hexagonal Fe2AsI (No. 187)
functional: r²SCAN+rVV10
computed band gap: 0.00 eV

CuInBr4 (C2/m)
functional: WC
computed band gap: 0.31 eV

orthorhombic FeMnPtNi intermetallic (No. 47), +1% (001) biaxial strain
functional: PBE
computed band gap: 0.00 eV

stannite-type SnCdCu2Se4, uniaxially strained by +1% along [110]
functional: HSE06
computed band gap: 0.60 eV
experiment: unstrained SnCdCu2Se4 (I-42m): band gap 0.9 eV

cubic barium cadmium iron hydride (BaCdFeH6) (No. 216)
functional: HSE06
computed band gap: 2.99 eV

monoclinic VZn2AsO7 (No. 8)
functional: PBE0
computed band gap: 4.93 eV

rutile-type SiO2
functional: HSE06
computed band gap: 7.30 eV
experiment: optical gap 8.75 eV (single crystal, 290 K, optical absorption threshold)

orthorhombic hafnium vanadium nitride (Hf3VN4) (No. 44)
functional: r2SCAN
computed band gap: 0.00 eV

tetragonal zirconium niobium oxide (ZrNbO4) (No. 123), +2.25% [110]/[001] shear strain
functional: PBE
computed band gap: 0.00 eV

zinc chloride (ZnCl2), ultrathin sheet, -2% equibiaxial in-plane strain
functional: revPBE
computed band gap: 4.69 eV

orthorhombic aluminum niobium oxide (AlNbO4) (No. 65), -1% (001) biaxial strain
functional: PBE
computed band gap: 1.48 eV

ScGaN2 (R-3m), on the lattice of InGaN2
functional: GW (G0W0 from PBE)
computed band gap: 2.53 eV

tetragonal barium strontium hafnium oxide (BaSrHf2O6) (No. 121), -1% (110) biaxial strain
functional: PBEsol0
computed band gap: 6.03 eV

B1 CaO
functional: PBEsol+SOC
computed band gap: 3.55 eV
experiment: band gap 6.9 eV (direct, optical)

monoclinic NaRbH2O2 (No. 6), +3% (001) biaxial strain
functional: GW (G0W0 from PBE)
computed band gap: 5.20 eV

monoclinic ordered MoS0.25Se1.75 (No. 6), +3% (001) biaxial strain
functional: PBE0
computed band gap: 1.50 eV